First-principles data

When L12 ScAl3 (space group Pm-3m) is calculated with r2SCAN0, the volume per atom is 17 Å³/atom.
When ilmenite magnesium titanate is calculated with revPBE+D3, the volume per atom is 10 Å³/atom. Experimentally, it has a volume of 10.25 Å³/atom (diffraction).
We ran GGA-PBE on BGSe (BaGa4Se7) (space group No. 7) and found that its volume per atom is 28 Å³/atom. In experiments on BaGa4Se7 (Pc), the volume is 26.01 Å³/atom (93 K, diffraction).
We ran optB88-vdW on CoPS3 (space group C2/m) and found that its volume per atom is 18 Å³/atom.
We ran optB88-vdW on Co3Al2Si3O12 (space group Ia-3d) and found that its volume per atom is 10 Å³/atom. As measured, Co3Al2Si3O12 (Ia-3d) has a volume of 9.41 Å³/atom (diffraction).
When LaNi (space group No. 63) is calculated with r2SCAN meta-GGA, the volume per atom is 23 Å³/atom.
We ran r2SCAN meta-GGA on LuAu2 (space group No. 139) and found that its volume per atom is 20 Å³/atom.
When Ag8SnSe6 (space group Pmn21) is calculated with DFT-LDA (remark: it relaxed far from the starting structure), the volume per atom is 21 Å³/atom. In the lab, it shows a volume of 22.80 Å³/atom (diffraction).